| crystal | symmetry | case | theory | remark | result | experiment |
|---|---|---|---|---|---|---|
| ordered SbSn₁.₇₅Ge₀.₂₅ | P2, #3 | - | PET-OMAD-S (machine-learned potential) | doubtful: the cell and its end members may not have kept one structure | alloy formation enthalpy from the P2 parent compounds SbSn₂ and SbGe₂ 3.361 meV/atom | - |
| TiO2 | P6222 | (10-11) surface, 7.8 Å film | DFT (PBEsol) | - | γ_surf 0.3 J/m^2 | TiO2 (rutile, P42/mnm): mean surface energy = 2.2 J/m² (calorimetry) |
| platinum nickel silicide (PtNiSi₂) | Pmc2₁, #26 | (110) face, t_film = 8.8 Å | DFT (PBE) | - | mean density of states in a window of roughly ±0.2 eV centred on EF 0.365 states/eV per atom | - |
| Ga3PAsSb | P3m1 | (11-20) surface, 6.1 Å film | PBE+D3(BJ) | doubtful: it includes the strain energy of another functional's geometry | γ_surf 0.8 J/m^2 | - |
| Ca2N | R-3m | - | WC | - | mean density of states in a window of roughly ±0.2 eV centred on EF 0.295 states/eV per atom; mean Fermi velocity ⟨vF⟩ 4.652 10⁵ m/s | - |
| monoclinic zirconia | - | Nb_Zr defect, 1 out of 8 | optB88-vdW | - | net spin magnetic moment per cell 1 Bohr magnetons; maximum site-projected spin moment 0.708 Bohr magnetons | - |
| intermetallic Li₂AuGa(110) slab | F-43m, #216 | t_film = 8.7 Å | AM05 | doubtful: it includes the strain energy of another functional's geometry | γ_surf 1.0 J/m^2 | - |
| intermetallic Co₂Pd₂Ag₅Sn₃ | P3m1, #156 | - | DFT (LDA) | doubtful: it includes the strain energy of another functional's geometry | heat of formation 0.0 eV per atom | - |
| lithium iron silicide (LiFe₆Si₄) | R-3m, #166 | - | PET-OMat-S (machine-learned potential) | - | heat of formation -0.3 eV per atom | - |
| intermetallic PdAu(100) slab | P4/nmm, #129 | t_film = 5.7 Å | DFT (r2SCAN) | - | vacuum work function 5.2 eV | - |
| yttrium silver telluride (YAgTe₂) | P-42₁m, #113 | (100) face, t_film = 10.4 Å | DFT (PBEsol) | - | avg. NN distance rNN 2.798 Å; distance between the top and bottom atomic planes of the slab 10.44 Å; closest atom–atom distance 2.681 Å | - |
| Al₂GaP₂As(11-20) slab | P3m1, #156 | t_film = 3.9 Å | DFT (LDA) | doubtful: it includes the strain energy of another functional's geometry | γ_surf 0.8 J/m^2 | - |
| ZrTaC2 | P4/mmm | neutral Ta-on-Zr antisite, 32-atom cell | DFT (LDA) | - | mean density of states in a window of roughly ±0.4 eV centred on EF 0.274 states/eV per atom | - |
| ordered Ga₀.₆Al₀.₄Sb(100) slab | I-4m2, #119 | t_film = 6.6 Å | DFT (PBE) | doubtful: the gap is so narrow that the bands may be crossed or inverted | calculated band gap 0.1 eV | Ga0.6Al0.4Sb (alloy, F-43m): band gap = 1.16 eV (300 K, cast ingot, p-type 8.6e17 to 2.8e18 cm-3, optical) |
| BaSrZn₂O₂S₂ | Amm2, #38 | - | DFT (PBEsol) | - | mean nearest-neighbour (NN) distance of barium for a coordination number of 4 2.811 Å | - |
| molybdenum vanadium sulfide (MoVS₄) | P-6m2, #187 | - | rev-vdW-DF2 | - | unit-cell parameter a 3.164 Å; c-axis length 12.07 Å | - |
| InAl₂AsBi₂(010) slab | Cm, #8 | t_film = 4.5 Å | DFT (r2SCAN) | - | CBM depth below vacuum 3.5 eV | - |
| chalcopyrite copper indium diselenide(110) slab | - | t_film = 4.2 Å | PW91 | doubtful: it includes the strain energy of another functional's geometry | γ_surf 0.3 J/m^2 | - |
| FeSi-type ruthenium monosilicide(001) slab | - | t_film = 9.4 Å | LAK | - | vacuum work function 4.5 eV | - |
| In4AlGaP3As3 | Cm | - | PET-OMat-S (machine-learned potential) | - | B0 57 GPa | - |
| B1 aluminum nitride | - | - | DFT (r2SCAN) | - | mean atomic volume 8 Å³ per atom | AlN (P63mc): volume = 10.43 Å³/atom (diffraction) |
| AlGa3As2P2 | Cmm2 | - | GFN1-xTB (tight binding) | - | mean atomic volume 23 Å³ per atom | - |
| MgZn₂S₂Se(100) slab | I-4m2, #119 | t_film = 6.0 Å | HSE06@PBE | - | ionization potential (IP) 6.5 eV | - |
| Al5As4Sb | R3m | Si substituting for Al (site 1 of 5), 1 in 20 | DFT (PBEsol) | - | substitution energy 1.6 eV | - |
| In₂GaAl₃P₃As₃(010) slab | Cm, #8 | t_film = 6.1 Å | hybrid DFT (HSE06) | - | calculated smallest valence-to-conduction band gap at the same k-point 1.266 eV | - |
| HgZn2SeTe2 | Imm2 | (100) surface, 6.4 Å film | DFT (PBEsol) | - | avg. NN distance rNN 2.548 Å; distance between the top and bottom atomic planes of the slab 4.974 Å; closest atom–atom distance 2.401 Å | - |
| lithium thiophosphate | Fmm2, #42 | Si_P defect, at a (110) biaxial strain of -0.75% (ordered structure's axes), site fraction 1/4 | DFT (PBE) | doubtful: the moment doesn't fit the electron count, so bands are partly filled on this k-mesh | net spin magnetic moment per cell 0.750 Bohr magnetons; maximum site-projected spin moment 0.067 Bohr magnetons | - |
| B1 zirconium nitride(001) slab | - | t_film = 4.6 Å | DFT (r2SCAN) | - | mean density of states in a window of roughly ±0.2 eV centred on EF 0.458 states/eV per atom | - |
| HfTiGe2Si2 | F222 | (110) surface, 8.7 Å film | DFT (PBE) | - | mean density of states in a window of roughly ±0.2 eV centred on EF 0.599 states/eV per atom | - |
| MgZnSe2 | P3m1 | (11-20) surface, 6.1 Å film | PBE+D4 | - | CBM depth below vacuum 3.4 eV | - |
| FeB-type TiSi | Pnma | (001) surface, 10.0 Å film | DFT (PBE) | - | γ_surf 2.4 J/m^2 | - |
| Cd2MgZnSe4 | Pm | - | DFT (r2SCAN) | - | mh* (harmonic average over directions) 0.390 mₑ | - |